{"compound": "Cd4HgS4Se(11-20) surface", "space_group": "R3m, rhombohedral", "system": "4.2 Å thick", "method": "N12", "remark": "doubtful: it includes the strain energy of another functional's geometry", "surface energy [J/m2]": 0.20}
{"compound": "In3P2As", "space_group": "Pmn21", "system": "(100) surface, 10.5 Å film", "method": "GGA-PBEsol", "calculated band gap [eV]": 0.93}
{"compound": "CuCrS2", "space_group": "R3m, rhombohedral", "method": "GGA-PBEsol", "largest spin moment on one atom [μB]": 2.816, "lab value": "ordered moment = 2.37 μB (for Cr, by neutron diffraction)"}
{"compound": "ScCuOS", "space_group": "P4/nmm, tetragonal", "method": "HISS", "mean electron effective mass [m_e]": 0.49}
{"compound": "Y2Sc5InN8", "space_group": "R3m, rhombohedral", "system": "point defect V(Sc)⁰ (site 2 of 5), 48-atom simulation cell, with respect to the elemental phases", "method": "HSE", "remark": "doubtful: it includes the strain energy of another functional's geometry", "formation energy [eV]": 11.19}
{"compound": "TiAg8", "space_group": "I4/mmm, tetragonal", "method": "PET-OMat-S (machine-learned potential)", "volume [Å³/atom]": 17.8}
{"compound": "YSi2", "space_group": "P6/mmm", "system": "Al substituting for Si, 1 in 24", "method": "r²SCAN", "substitution energy [eV]": -0.22}
{"compound": "HfTi3P2", "space_group": "I4mm", "system": "neutral Hf vacancy, 30-atom cell", "method": "HSE", "density of states within about 0.4 eV of the Fermi level [states/eV per atom]": 0.512}
{"compound": "Sc3ZnN(10-10) surface", "space_group": "R-3c, rhombohedral", "system": "3.5 Å thick", "method": "r²SCAN", "surface energy [J/m2]": 1.63}
{"compound": "PdAg2GaF6(1 1 0) surface", "space_group": "P-1, triclinic", "system": "9.7 Å thick", "method": "LDA", "remark": "doubtful: the cells may differ in a second way, such as a distortion that only some of them made, so their differences needn't come from the stated change", "work function [eV]": 6.54}
{"compound": "Ga4BP5(11-20) surface", "space_group": "R3m, rhombohedral", "system": "3.7 Å thick", "method": "rMS-RPBEl", "ionization energy [eV]": 5.57}
{"compound": "RhPt2Zn4", "space_group": "I4/mmm, tetragonal", "system": "point defect Rh(Zn)⁰, 28-atom simulation cell, with respect to the elemental phases", "method": "r²SCAN+D3(BJ)", "formation energy [eV]": 1.68}
{"compound": "CeMo2CSi2", "space_group": "P4/mmm", "system": "neutral Si vacancy, 24-atom cell, from the pure elements", "method": "GGA-PBEsol", "formation energy [eV]": 2.61}
{"compound": "Ca3MgIn4", "space_group": "P4/mmm, tetragonal", "method": "GGA-PBEsol", "remark": "without LO-TO splitting", "highest zone-center phonon frequency [cm-1]": 188}
{"compound": "AgInS2", "space_group": "R3m, rhombohedral", "system": "point defect V(In)⁰, simulation box of 28 atoms", "method": "GGA-PBEsol", "calculated widest gap near the Fermi level [eV]": 0.513, "calculated gap between filled and empty levels [eV]": 0.000, "lab value": "undoped AgInS2 (phase not stated): band gap = 1.9 eV (300 K, thermal gap)"}
{"compound": "Ca5Bi3O12", "space_group": "P-62m, hexagonal", "system": "point defect V(Bi)⁰, 40-atom simulation cell, with respect to the elemental phases", "method": "PET-MAD-S 1.6 (machine-learned potential)", "remark": "doubtful: the cell, or its vacuum, may be too small for this result", "formation energy [eV]": 7.71}
{"compound": "KSmS2", "space_group": "R-3m, rhombohedral", "system": "point defect Ce(Sm), 1 of 7 replaced", "method": "GGA-PBEsol", "lattice constant a [Å]": 4.115, "lattice constant c [Å]": 21.59, "mean distance from the doped site to its 6 nearest neighbours [Å]": 2.730, "change in volume per atom [%]": 0.456}
{"compound": "TiNbMo2", "space_group": "Fm-3m, cubic", "system": "point defect V(Nb)⁰, 32-atom simulation cell, with respect to the elemental phases", "method": "PET-MAD-S 1.6 (machine-learned potential)", "formation energy [eV]": 3.84}
{"compound": "Mo2Ru4CuAl(11-20) surface", "space_group": "R-3m, rhombohedral", "system": "10.6 Å thick", "method": "r²SCAN+D3(BJ)+SOC", "work function [eV]": 4.81}
{"compound": "Fe4Co3", "space_group": "I4/mmm, tetragonal", "method": "GGA-PBEsol", "remark": "without LO-TO splitting", "highest zone-center phonon frequency [cm-1]": 304}
{"compound": "Si2CN4", "space_group": "Pc, monoclinic", "system": "point defect Nb(Si), 1 of 8 replaced", "method": "PBE0", "remark": "doubtful", "calculated widest gap near the Fermi level [eV]": 2.476}
{"compound": "In6ReSe7", "space_group": "P1, triclinic", "system": "far configuration", "method": "GGA-PBEsol", "remark": "doubtful: it includes the strain energy of another functional's geometry", "interaction energy of the pair (negative for attraction) [eV]": -0.172}
{"compound": "ScPd5In2", "space_group": "I4/mmm, tetragonal", "method": "HSE", "density of states within about 0.4 eV of the Fermi level [states/eV per atom]": 0.249}
{"compound": "Rb2Na2ThO4", "space_group": "C2/m, monoclinic", "system": "point defect Ba(Na), 1 of 6 replaced", "method": "r²SCAN", "substitution energy [eV]": -0.30}
{"compound": "Ru3PtAl4(11-20) surface", "space_group": "R-3m, rhombohedral", "system": "8.4 Å thick", "method": "r²SCAN", "work function [eV]": 4.76}
{"compound": "Ge8SSe7", "space_group": "Cm, monoclinic", "method": "HSE", "calculated widest gap near the Fermi level [eV]": 1.375, "calculated gap between filled and empty levels [eV]": 1.375}
{"compound": "Co6Mg3Al2Si", "space_group": "Immm", "method": "WC", "calculated band gap [eV]": 0.00}
{"compound": "In3As2P", "space_group": "Cmc21", "method": "r²SCAN", "hole mass (harmonic mean over directions) [m_e]": 0.096, "shear modulus (Hill average) [GPa]": 30.37, "Young's modulus (Hill average) [GPa]": 78.15, "energy of mixing from InP and InAs in the P63mc structure [meV/atom]": 1.841, "Poisson's ratio (Hill average)": 0.286, "Vickers hardness (empirical estimate) [GPa]": 4.587}
{"compound": "Sc4AsS3(1 0 0) surface", "space_group": "I4/mmm, tetragonal", "system": "5.2 Å thick", "method": "HSE", "remark": "doubtful: it includes the strain energy of another functional's geometry", "surface energy [J/m2]": 0.54}
{"compound": "W2IrRh", "space_group": "I4/mmm, tetragonal", "method": "r²SCAN+D3(BJ)", "volume [Å³/atom]": 14.6}
{"compound": "Pb8Te(0 0 1) surface", "space_group": "I4/mmm, tetragonal", "system": "10.0 Å thick", "method": "HSEsol", "work function [eV]": 3.93}
{"compound": "Y4BiAs2Se", "space_group": "P2/m, monoclinic", "method": "GGA-PBEsol", "density of states within about 0.4 eV of the Fermi level [states/eV per atom]": 0.272}